Formula & Symmetry & Case & Theory & Remark & Result & expt. \\
\hline
Zr12Mn5Bi & No. 71 & - & DFT-PBE & - & unit-cell edge length a 8.724 Å; unit-cell parameter b 8.863 Å; unit cell dimension c 9.440 Å & - \\
NiCu & P-6m2 & - & DFT-PBE & - & volume 11.4 Å³/atom & - \\
Mo4Se5Te3 & No. 156 & - & DFT (LDA) & - & effective mass of electrons 0.56 m_0 & - \\
B2NP & No. 156 & +3% uniaxial strain along [0001], other dimensions held & GFN1-xTB (tight binding) & - & E_strained − E_unstrained 14.62 meV atom⁻¹; σ_uniaxial (tensile > 0) 16.81 GPa & - \\
LaPd2Ge2 & No. 139 & - & DFT-PBE & - & volume 19.8 Å³/atom & - \\
In4P3As & No. 38 & - & DFT-PBE & - & volume 27.2 Å³/atom & - \\
Hf3ZrO8 & P-4m2 & - & DFT-PBE & - & computed minimum vertical band gap 4.542 eV & - \\
α-MnAs & No. 194 & - & AM05 & - & E_form -0.23 eV per atom & formation enthalpy -57.3 kJ/mol, or -0.297 eV/atom (kaneite, single crystal, 298.15 K) \\
Hf5S6Se4 & No. 156 & +2% biaxial strain in the (0001) plane, other dimensions held & SevenNet-0+D3(BJ) (machine-learned potential) & - & E_strained − E_unstrained 8.278 meV atom⁻¹; mean in-plane normal stress in the tension-positive convention 2.858 GPa & - \\
MgAgAs-type LuNiSb & - & - & DFT-PBE & - & volume 20.7 Å³/atom & volume 20.04 Å³/atom (diffraction) \\
rhombohedral B13C2 & - & +0.75% biaxial strain in the (10-10) plane & DFT-PBEsol & - & mean density of states in a window of roughly ±0.4 eV centred on E_F 0.208 states/eV per atom & - \\
MnFeCo2 & No. 119 & - & DFT-PBE & not the ground state & volume 10.6 Å³/atom & - \\
Ga4TeSe3 & No. 156 & - & SevenNet-0+D3(BJ) (machine-learned potential) & - & volume 25.9 Å³/atom & - \\
CsPbBrCl2 perovskite & No. 123 & +2.25% uniaxial strain along [001] & DFT-PBE & - & volume 40.2 Å³/atom & - \\
SnSi3 & No. 115 & +3% biaxial strain in the (001) plane, other dimensions held & DFT-PBE & - & mean nearest-neighbour distance 2.506 Å; shortest Sn–X distance (X in the first shell) 2.627 Å; maximum first-shell bond length around tin 2.627 Å & - \\
cubic perovskite PbTiO3 & - & - & PBEsol0 & - & computed minimum vertical band gap 3.362 eV & - \\
wurtzite SiGe & P63mc & -3.6% uniaxial strain along [0001] & DFT-PBEsol & doubtful; without LO-TO splitting & highest optical phonon frequency at Γ 409 cm^-1 & Si0.5Ge0.5 (diamond-type random alloy, Fd-3m): highest zone-centre phonon 490 cm⁻¹ (film, 300 K, Raman scattering) \\
Sn3N4 & No. 220 & - & RPBE & - & computed minimum vertical band gap 0.511 eV & Sn3N4 (γ, spinel, Fd-3m): band gap 1.55 eV \\
Ga2Al2SbAs3 & Cm & - & DFT-PBEsol & doubtful: it includes the strain energy of another functional's geometry & E_form -0.29 eV per atom & - \\
FePdCo2 & No. 139 & +1.2% biaxial strain in the (001) plane & WC & - & mean density of states in a window of roughly ±0.2 eV centred on E_F 1.032 states/eV per atom; average electron speed at the Fermi level 3.120 10⁵ m/s; spin polarisation near the Fermi level -70.95 %; maximum local spin moment 2.797 Bohr magnetons & - \\
BiTe & No. 164 & - & PET-OMat-S (machine-learned potential) & doubtful: it includes the strain energy of another functional's geometry & E_form -0.17 eV per atom & formation enthalpy -34 kJ/mol (298 K, EMF of concentration cells) \\
InGaSSe & No. 156 & +3.6% biaxial strain in the (0001) plane, other dimensions held & HSE06@PBE & - & computed minimum vertical band gap 0.329 eV & - \\
Ti4V3N7 & No. 12 & +1% uniaxial strain along [100] & PET-OMAD-S (machine-learned potential) & - & E_strained − E_unstrained 0.834 meV atom⁻¹; σ_uniaxial (tensile > 0) 3.006 GPa & - \\
GeTaCSn & No. 25 & - & optB86b-vdW & doubtful: it includes the strain energy of another functional's geometry & E_form 0.55 eV per atom & - \\